{"compound": "GaBN2", "space_group": "R3m", "method": "PET-OMAD-S (machine-learned potential)", "remark": "without LO-TO splitting", "top optical phonon [cm⁻¹]": 1057}
{"compound": "sodium hydrogen sulfide", "space_group": "P2_1/m", "system": "+1.8% shear strain between [001] and [010]", "method": "PET-MAD-S 1.6+D3(BJ) (machine-learned potential)", "remark": "without LO-TO splitting", "top optical phonon [cm⁻¹]": 2620}
{"compound": "In5Bi", "space_group": "R-3m", "method": "PET-OMat-S (machine-learned potential)", "remark": "doubtful: it relaxed to a cell whose proportions differ from the given one's by over 8%; without LO-TO splitting", "top optical phonon [cm⁻¹]": 111}
{"compound": "Bi3Sb", "space_group": "R3m", "system": "+1.5% biaxial strain in the (0001) plane, other dimensions held", "method": "PET-OMAD-S (machine-learned potential)", "remark": "without LO-TO splitting", "top optical phonon [cm⁻¹]": 123}
{"compound": "GeSi3", "space_group": "R3m", "system": "at 1 GPa", "method": "GGA-PBEsol", "remark": "without LO-TO splitting", "top optical phonon [cm⁻¹]": 497, "expt.": "Si0.75Ge0.25 (diamond-type random alloy, Fd-3m): highest zone-centre phonon = 502 cm⁻¹ (film, 300 K, Raman scattering)"}
{"compound": "W5Mo3", "space_group": "P2", "method": "EAM (force field)", "remark": "without LO-TO splitting", "top optical phonon [cm⁻¹]": 275}
{"compound": "scandium tantalate", "space_group": "P2_1", "method": "GGA-PBEsol", "remark": "without LO-TO splitting", "top optical phonon [cm⁻¹]": 814}
{"compound": "HfZrCu2Si4", "space_group": "P4mm", "method": "PET-OMat-S (machine-learned potential)", "remark": "without LO-TO splitting", "top optical phonon [cm⁻¹]": 349}
{"compound": "In2PSb", "space_group": "P3m1", "system": "at 3 GPa", "method": "PET-MAD-S 1.6 (machine-learned potential)", "remark": "without LO-TO splitting", "top optical phonon [cm⁻¹]": 313}
{"compound": "GeBi2Te4", "system": "sheet, +2% biaxial strain in its plane", "method": "GGA-PBEsol", "remark": "without LO-TO splitting", "top optical phonon [cm⁻¹]": 169}
{"compound": "LiNaTa2O6", "space_group": "R3", "method": "SevenNet-0+D3(BJ) (machine-learned potential)", "remark": "without LO-TO splitting", "top optical phonon [cm⁻¹]": 918}
{"compound": "ScAl2N3", "space_group": "P6_3mc", "method": "GGA-PBEsol", "remark": "without LO-TO splitting", "top optical phonon [cm⁻¹]": 809}
{"compound": "CsCl-type CsAu", "space_group": "Pm-3m", "system": "+1.2% uniaxial strain along [001]", "method": "PBE+D4", "remark": "without LO-TO splitting", "top optical phonon [cm⁻¹]": 56}
{"compound": "β-silicon nitride", "space_group": "P6_3/m", "system": "-3% uniaxial strain along [1-100], other dimensions held", "method": "GFN1-xTB (tight binding)", "remark": "without LO-TO splitting", "top optical phonon [cm⁻¹]": 891, "expt.": "unstrained Si3N4 (P63/m): highest zone-centre phonon = 1047 cm⁻¹ (Raman)"}
{"compound": "TaAs", "space_group": "I41md", "system": "-3% biaxial strain in the (110) plane", "method": "PET-OMat-S (machine-learned potential)", "remark": "without LO-TO splitting", "top optical phonon [cm⁻¹]": 298, "expt.": "unstrained TaAs (non-centrosymmetric body-centred tetragonal, I41md): highest zone-centre phonon = 260.9 cm⁻¹ (single crystal, 300 K, polarized Raman scattering)"}
{"compound": "LaHF", "space_group": "F-43m", "system": "at 12 GPa", "method": "GGA-PBE", "remark": "without LO-TO splitting", "top optical phonon [cm⁻¹]": 977}